Q: What does r2SCAN give for Ni2VAl in Fm-3m?
A: The volume is 11.9 Å³ per atom.

Q: What does r2SCAN give for ordered Hf0.5Zr1.5N in #38?
A: The volume is 15.9 Å³ per atom.

Task: estimate the r2SCAN result for Li2ScIn2 in R-3m.
Answer: volume 21.2 Å³ per atom

Q: What does r2SCAN give for TaRu5Si4 in P4/mmm?
A: The volume is 13.0 Å³ per atom.

Q: What does r²SCAN+rVV10 give for KSbSe2 in #2?
A: The volume is 30.2 Å³ per atom.
As measured, it has a volume of 30.48 Å³/atom (diffraction).

Task: estimate the r2SCAN result for Sn3SiO5 in P21.
Answer: volume 15.9 Å³ per atom

Q: What does r2SCAN give for Cu4Ni15Ta in #123?
A: The volume is 11.0 Å³ per atom.

Task: estimate the r2SCAN result for PbFCl-type LaSF.
Answer: volume 19.1 Å³ per atom
Experiment gives it a volume of 19.09 Å³/atom (diffraction).

Q: What does r2SCAN give for AlCaBaO3Cl in #129?
A: The volume is 15.1 Å³ per atom.

Q: What does r2SCAN give for TiMgHo2O6 in #14?
A: The volume is 11.1 Å³ per atom.

Task: estimate the r²SCAN+rVV10 result for SnZrO4 in #15.
Answer: volume 11.4 Å³ per atom

Q: What does r2SCAN give for C15 HfFe2 in Fd-3m?
A: The volume is 14.5 Å³ per atom.

Task: estimate the r2SCAN result for Ti4Sr4O11 in #38.
Answer: volume 12.6 Å³ per atom

Task: estimate the r²SCAN+rVV10 result for Cu2Ge3O8 in #12.
Answer: volume 10.2 Å³ per atom

Q: What does vdW-DF3-opt2 give for PmHO in R-3m?
A: The volume is 14.1 Å³ per atom.

Task: estimate the r2SCAN result for CoTiLiSi in #216.
Answer: volume 11.6 Å³ per atom

Q: What does r2SCAN give for Sc15YSr16O40 in #8?
A: The volume is 14.6 Å³ per atom.

Task: estimate the r2SCAN result for spinel Al5CuS8.
Answer: volume 17.6 Å³ per atom

Q: What does r2SCAN give for ZnBe2Zr2 in #65?
A: The volume is 15.5 Å³ per atom.

Task: estimate the r2SCAN result for InPd2Pr in #194.
Answer: volume 21.6 Å³ per atom

Q: What does HSE06 give for cubic SnBaO3?
A: The volume is 14.0 Å³ per atom.
Measurements on it find a volume of 13.87 Å³/atom (diffraction).

Q: What does r2SCAN give for Ga7FeCu8O16 in #1?
A: The volume is 11.7 Å³ per atom.

Q: What does r2SCAN give for Mo2Ta5 in #139?
A: The volume is 17.3 Å³ per atom.

Task: estimate the HSE06 result for melilite-type ZnBa2Ge2O7.
Answer: volume 16.3 Å³ per atom